Calculated properties

Crystal	Symmetry	Case	Method	Theoretical minimum vertical band gap [eV]	lab value
Ga3PAsSb	Imm2	(010) surface, 4.1 Å film	hybrid DFT (HSE06)	1.640	-
delafossite CuRhO2	R-3m	-	DFT (PBE)	1.060	-
skippenite (Bi2Se2Te)	-	nanosheet, 3 layers thick	HSE06@PBE	1.068	bulk Bi2Se2Te (alloy, R-3m): band gap = 0.25 eV (ARPES at 10-80 K)
tin(II) oxide (SnO)	No. 31	-	PBE0@PBE	3.212	SnO (P4/nmm): smallest direct gap = 2.27 eV